First-principles data

* tetragonal AlPd₈ [I4/mmm], at a pressure of 3 GPa: GFN1-xTB (tight binding) mean atomic volume 15.1 Å³ per atom
* cubic ZnCo₂Mn [Fm-3m]: GGA-PBEsol mean atomic volume 11.0 Å³ per atom
* triclinic ordered Ba₀.₅Sr₀.₅HBr₂ [P1], ordered P1 structure with 58% unlike-atom pairs: r2SCAN meta-GGA mean atomic volume 28.6 Å³ per atom
* hexagonal SnCu₃ [P6₃/mmc], +2.4% isotropic strain within the (11-20) plane: GGA-PBEsol mean atomic volume 14.2 Å³ per atom [expt.: unstrained SnCu3 (Cmcm): volume 14.29 Å³/atom (293 K, diffraction)]
* tetragonal Ga₂AgPSe₂ [I-4m2], -0.5% isotropic strain within the (001) plane: MACE-MPA-0 (machine-learned potential) mean atomic volume 24.0 Å³ per atom
* trigonal ordered Ta₀.₂₅Nb₀.₇₅S₁.₂₅Te₀.₇₅ [P3m1]: r2SCAN+D3(BJ) mean atomic volume 22.1 Å³ per atom
* orthorhombic Sn₈AuAg [C222]: MACE-MPA-0 (machine-learned potential) mean atomic volume 26.3 Å³ per atom
* rhombohedral CsIF₆ [R-3m]: SevenNet-0 (machine-learned potential) mean atomic volume 23.9 Å³ per atom